First-principles data

At the VASP (PBE, rigid bands) level, H|Si1Ge1|Br at −3% strain with 5×10¹² holes per cm² shows a Stark shift ΔEg of -70 meV and a CET of 1.79 nm. According to DFT-r2SCAN, CsLi3O2 (C2/m) has a volume of 13.6 Å^3/atom. According to r2SCAN+rVV10, ZrGe2N4 (P-3m1, trigonal) has a density of 5.79 g/cm^3, an energy above the lowest-energy combination of other phases of 97 meV per atom and a crystal binding energy relative to isolated atoms of 5.43 eV/atom. At the DFT-PBEsol level, threefold vacancy beside Sr in HfO2, 4 nm on 1 nm of SiO2 with a dipole of +0.2 V shows an equivalent oxide thickness of 1.90 nm. According to r2SCAN+rVV10, BaNiN (P42/mmc, tetragonal) has a maximum atomic magnetic moment μ_max of 0.10 Bohr magnetons, a magnetic polarization J of 0.03 T and an unsigned degree of spin polarisation at EF of 7 %. At the DFT-r2SCAN level, Rb3Cd2Br2F5 (I4/mmm, tetragonal) shows a density of 4.69 g/cm^3, an energy above the lowest-energy combination of other phases of 4 meV per atom and a crystal binding energy relative to isolated atoms of 3.36 eV/atom. According to PySCF (B3LYP, small basis), HF assisted by trifluoroacetic acid at T = 280 °C and P = 15000 Pa (remark: the pressure is the additive's, beside 1,000 Pa of HF) has a helper TS energy on nitride of -0.44 eV, a ratio of additive-assisted to total nitride etch rate of 0.76, a transition state energy on oxide with the additive of 0.11 eV and a log10 selectivity towards nitride of 2.24. At the r2SCAN+rVV10 level, calcium nitride fluoride (Ca2NF) (I41/amd, tetragonal) shows a volume of 15.1 Å^3/atom. At the DFT-r2SCAN level, LaPdIn2 (Cmcm) shows a net magnetic moment μ of 0.00 μB/atom. At the VASP (PBEsol) level, 4H-SiC grown at T = 2200 °C with anion share 0.8 and doped with Al to 10^20.5 cm^-3 shows a log₁₀ of the free-hole density nh in cm⁻³ of 20.50, a base-10 logarithm of the equilibrium solubility in cm⁻³ of 20.68 and a chemical potential excess over saturation of -0.176 eV. According to our DFT code (r2SCAN), a sample of GaSe grown at 575 °C (anion share 1) with 10^16.6 Zn and 10^16 O dopant atoms per cubic centimeter (remark: an upper limit) has a log10 of the compensating charge density in cm⁻³ of 12. At the r2SCAN+rVV10 level, Ca26MgO27 (Fm-3m, cubic) shows a calculated band-gap energy of 4.21 eV. According to DFT-r2SCAN, CaRuSi (Pnma, orthorhombic) has a ΔHf of -0.57 eV/atom. According to VASP (PBEsol, Makov-Payne), ZrO2:Ti with a 3-fold VO beside the dopant (Δμ(O) = −4 eV) has a thermal ionization energy of the first trapped electron of 0.966 eV, a structural relaxation energy associated with the first electron of 0.847 eV, an optical detrapping energy of the first captured electron of 1.81 eV, an effective U of 0.293 eV and a binding energy of 0.485 eV. According to DFT-r2SCAN, SmPt2B2C (I4mm) has a volume of 13.3 Å^3/atom. At the DFT-r2SCAN level, ZrV2Ga4 (I4/mmm, tetragonal) shows a net magnetic moment μ of 0.00 μB/atom. According to our DFT code (PBEsol), HfO2: monoclinic HfO2 with 1 F, 1 La and 1 O added, and 1 Hf removed, in charge state −2, structure dff08c has a net change in energy since the start of -0.32 eV. At the DFT-r2SCAN level, W3TcGeAs5 (Cm, monoclinic) shows a net magnetic moment μ of 0.00 μB/atom. According to r2SCAN+D4, UWO6 (Amm2, orthorhombic) has a net magnetic moment μ of 0.00 μB/atom. According to VASP (PBE), Cu on Rh(100), at 400 K and 0.3 ML/s has a terrace diffusion barrier Ed of 0.561 eV, a barrier for diffusion down a step of 0.402 eV, a log₁₀(N_isl/cm⁻²) of 12.42, an exposed seed area fraction after 1 ML of deposition of 7.53 % and an atoms entering the seed layer via the exchange mechanism of 0.0 %. At the RPBE level, the (112) surface plane of NdRh2As2 (P4/nmm, tetragonal) shows a ΔE_ads(CH3) at the RPBE level of 0.78 eV, a ΔE_C (RPBE) of 2.59 eV and a RPBE adsorption energy difference ΔE_C − ΔE_CH3 of 1.81 eV. According to DD-RSH-CAM, wurtzite lithium chloride has a calculated DD-RSH-CAM minimum direct gap minus fundamental gap of 0.00 eV. At the DFT-HSE06 level, SrBiS2F (P4/nmm, tetragonal) shows a calculated band-gap energy of 1.22 eV. As measured, SrBiS2F (P4/nmm) has an optical gap of 1.07 eV (at an unstated temperature, by optical absorption, on a powder). According to VASP (PBE+U), Au(100)|MgO|NiO|MgO at +2% strain has a work function of 3.53 eV, an E_ord of 52.1 meV and a work per unit area to separate the interface into two free surfaces of 0.411 J/m².